{"formula": "thortveitite-type indium germanate", "case": "+0.5% (001) biaxial strain", "xc": "r2SCAN", "remark": "without LO-TO splitting", "highest-frequency Γ mode without LO–TO splitting [cm-1]": 1016}
{"formula": "tetragonal SnPbAs2", "sg": "I-42d, No. 122", "xc": "LDA", "remark": "without LO-TO splitting", "highest-frequency Γ mode without LO–TO splitting [cm-1]": 220}
{"formula": "rhombohedral Cu3NiMg2", "sg": "R-3m, No. 166", "xc": "PBEsol", "remark": "without LO-TO splitting", "highest-frequency Γ mode without LO–TO splitting [cm-1]": 327}
{"formula": "α-As2Te3", "sg": "C2/m", "case": "-1% biaxial strain in the (001) plane", "xc": "rVV10", "remark": "without LO-TO splitting", "highest-frequency Γ mode without LO–TO splitting [cm-1]": 182, "lab value": "unstrained As2Te3 (alpha, monoclinic, C2/m): highest zone-centre phonon 200 cm⁻¹ (powder, 300 K, Raman spectroscopy)"}
{"formula": "cubic CrMoV2", "sg": "Fm-3m, No. 225", "case": "-0.75% [110] uniaxial strain", "xc": "PBEsol", "remark": "without LO-TO splitting", "highest-frequency Γ mode without LO–TO splitting [cm-1]": 309}
{"formula": "tetragonal ordered Cd0.5Mg0.5S", "sg": "P4/mmm, No. 123", "xc": "r2SCAN", "remark": "without LO-TO splitting", "highest-frequency Γ mode without LO–TO splitting [cm-1]": 280}
{"formula": "Ge2S3Se", "sg": "Pm", "case": "-1% biaxial strain in the (100) plane", "xc": "r2SCAN+rVV10", "remark": "without LO-TO splitting", "highest-frequency Γ mode without LO–TO splitting [cm-1]": 388}
{"formula": "rhombohedral Al7N4Sb3", "sg": "R3m, No. 160", "xc": "PBEsol", "remark": "without LO-TO splitting", "highest-frequency Γ mode without LO–TO splitting [cm-1]": 764}
{"formula": "Cu2InGaSe2S2", "sg": "Fmm2", "case": "-1.5% uniaxial strain along [010]", "xc": "r2SCAN", "remark": "without LO-TO splitting", "highest-frequency Γ mode without LO–TO splitting [cm-1]": 330}
{"formula": "rhombohedral Zn2Be3SeTe4", "sg": "R3m, No. 160", "xc": "r2SCAN", "remark": "without LO-TO splitting", "highest-frequency Γ mode without LO–TO splitting [cm-1]": 518}
{"formula": "tetragonal ordered In0.75Ga0.25As", "sg": "P-4m2, No. 115", "case": "-0.75% (110) biaxial strain", "xc": "PET-OMAD-S (machine-learned potential)", "remark": "without LO-TO splitting", "highest-frequency Γ mode without LO–TO splitting [cm-1]": 237}
{"formula": "monoclinic CuAu2FrTe2", "sg": "C2/m, No. 12", "xc": "PBEsol", "remark": "without LO-TO splitting", "highest-frequency Γ mode without LO–TO splitting [cm-1]": 259}
{"formula": "Ga5NAs4", "sg": "Imm2", "xc": "r2SCAN", "remark": "without LO-TO splitting", "highest-frequency Γ mode without LO–TO splitting [cm-1]": 574}
{"formula": "trigonal Cu2PbSrP2", "sg": "P-3m1, No. 164", "case": "at the lattice parameters of SrPbCu2As2", "xc": "r2SCAN", "remark": "without LO-TO splitting", "highest-frequency Γ mode without LO–TO splitting [cm-1]": 204}
{"formula": "tetragonal ordered Cs0.25K0.75H", "sg": "I4/mmm, No. 139", "case": "+2.4% (001) biaxial strain", "xc": "PBEsol", "remark": "without LO-TO splitting", "highest-frequency Γ mode without LO–TO splitting [cm-1]": 704}
{"formula": "HfSiO4", "sg": "I41/amd", "case": "+1% biaxial strain in the (100) plane", "xc": "r2SCAN", "remark": "without LO-TO splitting", "highest-frequency Γ mode without LO–TO splitting [cm-1]": 1004, "lab value": "unstrained HfSiO4 (I41/amd): highest zone-centre phonon 1018 cm⁻¹ (Raman spectroscopy)"}